- NiMgO2 (P4/mmm, #123): r²SCAN shear modulus 122 GPa, modulus of elasticity in tension 301 GPa
- Ga2CuAsSe2 (I-4m2, #119): the study of doping limits (r2SCAN+rVV10, against HSE06's band edges) upper limit of the Fermi level under n-type doping, measured down from the CBM 0.13 eV, p-type dopability limit above the valence band edge -0.15 eV
- Co3Fe4 (R-3m, #166): r²SCAN atomic volume 11.4 Å³ per atom
- Hf2MgN3 (Pnma, #62): r2SCAN+rVV10 compression modulus 247 GPa
- GdNi2 (Fd-3m): r²SCAN formation energy of the most stable exchange antisite pair 2.52 eV
- Ruddlesden-Popper Sr2TiO4 (I4/mmm): HSE06 calculated smallest valence-to-conduction band separation at the same k-point 3.71 eV, calculated band gap with SOC 3.54 eV [measured: band gap 3.46 eV (K2MgF4-type layered perovskite, powder, diffuse reflectance spectroscopy)]
- AlZr3N (Cmcm, #63), (130)-oriented surface: BEEF-vdW, on RPBE's structures E_ads(O) from BEEF-vdW -3.03 eV
- Lu8Y7AlO32 (Cm, #8): r²SCAN atomic volume 12.2 Å³ per atom
- CoTh2C (Cmcm, #63), (010)-oriented surface: r²SCAN r²SCAN adsorption energy E_ads of molecularly adsorbed N2 -1.50 eV
- Sr3Si2O7 (I4/mmm), no spin: r²SCAN atomic volume 11.1 Å³ per atom
- Pt5Ni2Si (Pbam, #55): r²SCAN atomic volume 13.9 Å³ per atom
- IrGa15Se40 (P1, #1): r2SCAN+rVV10 atomic volume 25.6 Å³ per atom
- La2CaO2 (I4/mmm, #139): r²SCAN atomic volume 30.4 Å³ per atom
- CdAl4Sb4S (Imm2): r²SCAN shear modulus 29 GPa, modulus of elasticity in tension 75 GPa
- ZnAlAsS (R3m), (11-20) surface: r2SCAN+rVV10 surface energy per unit area 0.79 J m⁻²
- Pb2Na2S3 (C2/m, #12): r2SCAN+rVV10 enthalpy of formation -0.89 eV/atom
- Sc3Ge2 (P4/mbm, #127), point defect N_i: r²SCAN (remark: in a cell of 20 atoms) E_bind (single N interstitial) 3.43 eV, relaxation volume of one N interstitial 0.0 Å3
- AlZnSbTe (Pmm2, #25): r2SCAN+rVV10 magnetic moment 0.00 μB per atom
- ZnNb4C2 (P63/mmc, #194): r²SCAN atomic volume 14.4 Å³ per atom
- ZnSc2N (Cmcm, #63), neutral point defect Vac_N, N-rich: r²SCAN ΔE_f 4.72 eV
- GaZn2 (I4/mmm, #139): r2SCAN+rVV10 crystal elongation from the Wulff construction 1.61, Wulff shape flatness 1, proportion of the equilibrium particle surface occupied by the dominant facet type 60 %, average surface energy of the equilibrium crystal shape 0.73 J m⁻², formation energy E_f of 5 nm NPs 0.157 eV/atom, Wulff crystal sphericity 0.88
- LaTe3 (lanthanum tritelluride) (Cmcm, #63), (010)-oriented surface: r2SCAN+rVV10 surface energy per unit area 0.18 J m⁻²
- ThFe4Co (P-6m2): r²SCAN compression modulus 137 GPa
- In7MnAs8S32 (I-4, #82): r2SCANh (remark: the magnetic order is undecided) magnetic moment 0.08 μB per atom
- In3AsSe6 (Pm, #6): r²SCAN ion-clamped dielectric constant (r²SCAN) 11.44
- Pd6FeLi5 (Immm, #71): r²SCAN enthalpy of formation -0.37 eV/atom
- V2CaO4 (P21/c, #14), (010)-oriented surface: r2SCAN+U E_ads(CO) on a metal or metalloid ion -1.05 eV
- spinel MnFe2O4 (Fd-3m): r2SCAN+U calculated smallest valence-to-conduction band separation at the same k-point 1.03 eV
- LaIr5 (P6/mmm): GGA-PBEsol compression modulus 247 GPa
- V6IrGe (Pm-3): r²SCAN atomic volume 13.4 Å³ per atom
- Dy3S2 (R-3m): r²SCAN (remark: 4f moments left out) magnetic moment 0.22 μB per atom
- ZnBiO3 (R3, #146): r2SCAN+rVV10 ρ_calc 8.55 g/cm^3, decomposition energy (negative if stable) 108 meV/atom, cohesive energy (E_coh) 3.82 eV/atom